Simulation summary

We ran SevenNet-l3i5+D3(BJ) (machine-learned potential) on Ag₂CdGeSe₄ (space group I4̄2m, no. 121) and found that its K0 is 52 GPa.

We ran DFT-r2SCAN on Ca₂SiN₂Cl₂ (space group C2/m, no. 12) (pressure: 2 GPa) and found that its K0 is 57 GPa.

We ran PET-OMat-S (machine-learned potential) on Pt₄Au₃ (space group R3m, no. 160) and found that its K0 is 189 GPa.

When NbVN₂ (space group Pmm2, no. 25) is calculated with MACE-MPA-0 (machine-learned potential), the K0 is 314 GPa.

We ran PET-OMat-S (machine-learned potential) on silicon-III and found that its K0 is 82 GPa. As measured, Si (Ia-3) has a bulk modulus of 117 GPa (Si-III (bc8), pressure derivative fixed at 5, compression).

When MgSiO3 (space group R3c) is calculated with DFT-PBEsol, the K0 is 231 GPa. In the lab, MgSiO3 (orthorhombic perovskite, Pnma) shows a bulk modulus of 254 GPa.

We ran PET-OMat-S (machine-learned potential) on TiPtNi₂Si₄ (space group Pm, no. 6) and found that its K0 is 150 GPa.

We ran SevenNet-l3i5+D3(BJ) (machine-learned potential) on NaLiTaNbO6 (space group R3) and found that its K0 is 88 GPa.

We ran rVV10 on ReLi2Cl6 (space group R-3) (remark: not the ground state) and found that its K0 is 25 GPa.

We ran PET-MAD-S 1.6 (machine-learned potential) on ZnTiCl₆ (space group R3̄, no. 148) and found that its K0 is 33 GPa.

When ordered Sn₀.₆Ge₀.₃Si₀.₁ (space group R3m, no. 160) is calculated with MACE-MPA-0 (machine-learned potential), the K0 is 48 GPa.

We ran PET-OMat-S+D3(BJ) (machine-learned potential) on Al₃As₂Sb (space group P3m1, no. 156) and found that its K0 is 65 GPa.

We ran PET-OMat-S (machine-learned potential) on CuZnS2 (space group P-4m2) and found that its K0 is 75 GPa.

When RbMg2AsSe (space group I-4m2) is calculated with MACE-MPA-0 (machine-learned potential), the K0 is 31 GPa.

We ran DFT-PBE on Sc2AlN3 (space group P-3m1) and found that its K0 is 211 GPa.

We ran DFT-PBEsol on wurtzite AgBr (space group P63mc) and found that its K0 is 37 GPa. As measured, AgBr (Fm-3m) has a bulk modulus of 40.7 GPa (298 K, adiabatic).

We ran DFT-PBEsol on Pb4SnTe5 (space group I4/mmm) and found that its K0 is 45 GPa.

We ran GFN1-xTB (tight binding) on ordered Si₀.₅Sn₀.₅ (space group P6̄m2, no. 187) and found that its K0 is 69 GPa.

We ran DFT-PBEsol on rock salt indium nitride (space group Fm3̄m, no. 225) and found that its K0 is 178 GPa. Measurements on it find a bulk modulus of 170 GPa.

We ran CHGNet 0.3.0 (machine-learned potential) on CaAl2Si2-type BaCd₂As₂ and found that its K0 is 33 GPa.

We ran DFT-r2SCAN on LuGa₂AlO₆ (space group R3, no. 146) and found that its K0 is 200 GPa.

When MoNb2CN2 (space group P-6m2) is calculated with MACE-MPA-0 (machine-learned potential), the K0 is 325 GPa.

When BaS2 (space group C2/c) is calculated with SevenNet-l3i5 (machine-learned potential), the K0 is 27 GPa.

When Zn₃STe₂ (space group P3m1, no. 156) is calculated with PET-OMAD-S+D3(BJ) (machine-learned potential), the K0 is 60 GPa.

When ordered GaAs₀.₅Sb₀.₅ (space group R3m, no. 160) (same cell size and shape as In₂AsSb) is calculated with DFT-PBE, the K0 is 15 GPa.

We ran DFT-PBE on ScInN2 (space group P3m1) and found that its K0 is 125 GPa.

When Ga₆SbPTe₄ (space group C2/m, no. 12) is calculated with PET-MAD-S 1.6 (machine-learned potential), the K0 is 55 GPa.

When B₂NP (space group P3m1, no. 156) is calculated with DFT-r2SCAN, the K0 is 224 GPa.

When cubic perovskite lithium barium hydride is calculated with PET-MAD-S 1.6 (machine-learned potential), the K0 is 35 GPa.

We ran SevenNet-l3i5+D3(BJ) (machine-learned potential) on gamma-Si3N4 (space group Fd-3m) and found that its K0 is 366 GPa. Experimentally, it has a bulk modulus of 300 GPa (γ (cubic spinel), polycrystal).

We ran PET-OMat-S (machine-learned potential) on MnCoSb₆ (space group C2/m, no. 12) and found that its K0 is 62 GPa.

We ran MACE-MPA-0 (machine-learned potential) on B2 ruthenium aluminide and found that its K0 is 190 GPa. Experimentally, it has a bulk modulus of 208 GPa.